{"formula": "AuNi2Te6", "sg": "#162", "xc": "PET-OMat-S (machine-learned potential)", "elastic constant C44 [GPa]": 21.30, "Poisson's ratio (Hill average)": 0.312, "longitudinal speed of sound in a polycrystal [km/s]": 3.257, "transverse speed of sound in a polycrystal [km/s]": 1.702, "elastic Debye temperature [K]": 195.9}
{"formula": "Al2GeO2", "sg": "I4/mmm", "xc": "MACE-MPA-0 (machine-learned potential)", "volume [Å³/atom]": 14}
{"formula": "MgAg2ZrSe4", "sg": "I-4", "xc": "M06-SX", "computed smallest direct gap [eV]": 3.434, "hole mass (harmonic mean over directions) [m_e]": 1.073}
{"formula": "InY3N2", "sg": "#194", "xc": "PET-MAD-S 1.6 (machine-learned potential)", "bulk modulus [GPa]": 108}
{"formula": "TiCu", "sg": "#221", "case": "on the lattice of CuHf", "xc": "PET-OMat-S (machine-learned potential)", "longitudinal speed of sound in a polycrystal [km/s]": 4.403, "transverse speed of sound in a polycrystal [km/s]": 2.257, "elastic Debye temperature [K]": 293.3, "expt.": "unstrained Cu0.5Ti0.5 (alloy, amorphous): Debye temperature = 326 K (calorimetric, melt-spun ribbon, from low-temperature T^3 term, pulse calorimetry)"}
{"formula": "ZrBaN2", "sg": "#166", "xc": "PET-OMAD-S (machine-learned potential)", "lowest optical phonon at the zone centre (negative if imaginary) [cm⁻¹]": 78.96}
{"formula": "Zn2Ga3AlO8", "sg": "R-3m", "xc": "DFT-PBEsol", "hole mass (harmonic mean over directions) [m_e]": 1.890}
{"formula": "In2Zr6N", "sg": "#123", "xc": "DFT-HSE06", "density of states within about 0.2 eV of the Fermi level [states/eV per atom]": 0.672}
{"formula": "AlCr2TiC2", "sg": "#194", "xc": "TASK", "computed band gap [eV]": 0.0}
{"formula": "Sn2HfS6", "sg": "#162", "xc": "PBE0", "computed band gap [eV]": 2.3}
{"formula": "Pt3PdSi4", "sg": "#9", "xc": "DFT-PBEsol", "volume [Å³/atom]": 15}
{"formula": "C24H16S2", "sg": "P21/c", "case": "at 1.5 GPa", "xc": "HSE06+D3", "lattice constant a [Å]": 5.890, "lattice constant b [Å]": 7.189, "lattice constant c [Å]": 18.36, "density [g/cm³]": 1.617, "mean distance to the nearest neighbour [Å]": 1.200, "shortest distance from C to its first shell of neighbours [Å]": 1.082, "expt.": "C24H16S2 (P21/c): a = 6.148, b = 7.535 Å (single crystal, 293 K, single-crystal X-ray diffraction, on the paper's own axes)"}
{"formula": "L12 FeNi3", "xc": "MS2", "density of states within about 0.2 eV of the Fermi level [states/eV per atom]": 0.620, "mean Fermi velocity [10⁵ m/s]": 3.837, "spin polarisation near the Fermi level [%]": -56.90, "largest spin moment on one atom [μB]": 3.065, "expt.": "ordered moment = 2.97 μB (for Fe, neutron diffraction)"}
{"formula": "Al6Se5S", "sg": "#156", "case": "at 1 GPa", "xc": "HSE06+D3", "computed band gap [eV]": 1.9}
{"formula": "Zn2BeSe2Te", "sg": "#156", "case": "+2.25% biaxial strain in the (10-10) plane", "xc": "DFT-r2SCAN", "computed band gap [eV]": 0.9}
{"formula": "Li8Pt", "sg": "#139", "xc": "HSEsol", "computed band gap [eV]": 0.0}
{"formula": "C6H4Br2O2S", "sg": "Pc", "case": "-2% biaxial strain in the (001) plane", "xc": "PET-MAD-S 1.6+D3(BJ) (machine-learned potential)", "volume [Å³/atom]": 13}
{"formula": "CoW2Ta3", "sg": "#65", "xc": "PET-OMat-S (machine-learned potential)", "lowest optical phonon at the zone centre (negative if imaginary) [cm⁻¹]": 96.82}
{"formula": "Hf5Pd3", "sg": "P4/mmm", "xc": "PET-OMat-S (machine-learned potential)", "bulk modulus [GPa]": 130}
{"formula": "Ga2Li2YCa", "sg": "#164", "xc": "DFT-PBEsol", "density of states within about 0.2 eV of the Fermi level [states/eV per atom]": 0.708}
{"formula": "V2S3", "sg": "#167", "xc": "rSCAN", "density of states within about 0.2 eV of the Fermi level [states/eV per atom]": 0.619}
{"formula": "AuPt4Mn5", "sg": "#123", "xc": "DFT-PBEsol", "remark": "not the ground state", "bulk modulus [GPa]": 172}
{"formula": "Ta2TiNb12", "sg": "I4/m", "case": "-2.25% uniaxial strain along [001]", "xc": "PET-MAD-S 1.6 (machine-learned potential)", "volume [Å³/atom]": 18}
{"formula": "Ti6RuPd", "sg": "Pm-3", "xc": "DFT-r2SCAN", "remark": "without LO-TO splitting", "highest zone-center phonon frequency [cm-1]": 301}